Calculations on La4Y3AlO12 in P-1 (under biaxial strain of +2.4% in the (100) plane, other dimensions fixed) with GW (G₀W₀@HSE06) yield a calculated band gap Eg of 6.41 eV.

Calculations on Sr4TiGeO8 in Cmmm with rigid-ion Morse (force field) yield a K0 of 124 GPa.

Calculations on MoNi7 in P-6m2 with HISS yield an electronic DOS in a window of about ±0.2 eV centered on the Fermi energy of 0.511 states/eV per atom, a Voigt–Reuss–Hill shear modulus of 81.82 GPa, a Young's modulus (Voigt–Reuss–Hill average) of 220.7 GPa, an elastic stiffness coefficient c11 of 377.7 GPa, an elastic stiffness coefficient c12 of 196.4 GPa and an elastic stiffness coefficient c13 of 156.6 GPa.

With HSE06, we obtain for Mg2InSbN4 in Pmn21 a calculated direct band gap of 2.291 eV.

With DD-RSH-CAM, we obtain for CS14 in R-3m (at p = 1 GPa) a calculated band gap Eg of 4.28 eV.

With r²SCAN, we obtain for Sn7Te in Fm-3m a formation enthalpy of 0.25 eV atom⁻¹.

With HSE06, we obtain for ordered ScTe0.5Se0.5 in Cm a calculated band gap Eg of 0.00 eV.

Calculations on Hf3Ga2 in P4/mbm with PBEsol yield a mean atomic volume of 18.9 Å³ per atom.

With HSE06+BSE, we obtain for Sr2MgO2I2 in C2/m (+2% biaxial strain in the (001) plane) a real part of the complex refractive index at 589 nm with excitonic effects of 2.176.

Calculations on Si3GeSn2 in P3m1 with mBEEF yield an electronic DOS in a window of about ±0.4 eV centered on the Fermi energy of 0.146 states/eV per atom.

Calculations on C28H30O2S2 in P-1 (at p = 2 GPa) with r²SCAN+D3(BJ) (remark: without LO-TO splitting) yield a top zone-centre optical mode of 3219 cm⁻¹.

With r²SCAN, we obtain for InAg2Sb in P2_1/m a formation enthalpy of 0.05 eV atom⁻¹.

With r²SCAN, we obtain for Zr6C3N2 in C2/m a calculated band gap Eg of 0.00 eV.

Calculations on antimony dioxide in C2/c (using the BiO2 cell parameters) with M06-HF yield a calculated direct band gap of 9.147 eV. In experiments on unstrained SbO2 (Pna21), the band gap is 3.26 eV (powder, UV-vis absorption at room temperature).

Calculations on MoZr3Se6Te2 in P3m1 (at p = 4.5 GPa) with optB88-vdW yield an electronic DOS in a window of about ±0.4 eV centered on the Fermi energy of 0.372 states/eV per atom.

With r²SCAN, we obtain for NiTi in P-3 (under biaxial strain of -1% in the (0001) plane) an electronic DOS in a window of about ±0.4 eV centered on the Fermi energy of 1.051 states/eV per atom, a strain energy of 1.345 meV atom⁻¹ and an average in-plane stress (σxx + σyy)/2 (tensile > 0) of -1.702 GPa.

With HSEsol, we obtain for ScHSSe in Cmc2_1 a calculated band gap Eg of 1.83 eV.

Calculations on ordered Sn1.5Ge1.5Cl8 in P1 (+4.5% [100] uniaxial strain) with HSE06 yield a me* of 1.20 m0.

Calculations on MnFePdNi in P2/m with r²SCAN (remark: not the ground state) yield a calculated band gap Eg of 0.00 eV.

Calculations on CaRh3Ge2 in P6/mmm with rSCAN (remark: doubtful: the k-mesh, or the interpolation on it, may be too coarse) yield an electronic DOS in a window of about ±0.2 eV centered on the Fermi energy of 0.301 states/eV per atom.

With HSE06, we obtain for MoW2S4Se2 in P-3m1 a calculated band gap Eg of 0.00 eV.

Calculations on Sc2Ti2Ni7Pd5 in I-42m (+3% biaxial strain in the (001) plane) with PBEsol yield an electronic DOS in a window of about ±0.4 eV centered on the Fermi energy of 0.769 states/eV per atom, a strain energy of 15.65 meV atom⁻¹ and an average in-plane stress (σxx + σyy)/2 (tensile > 0) of 6.174 GPa.

Calculations on Ti4S2Se5Te in P3m1 with LDA yield a mean atomic volume of 19.7 Å³ per atom.

Calculations on ordered CdS0.5Se0.5 in I4_1/amd with PET-OMat-S (machine-learned potential) yield a mean atomic volume of 22.3 Å³ per atom.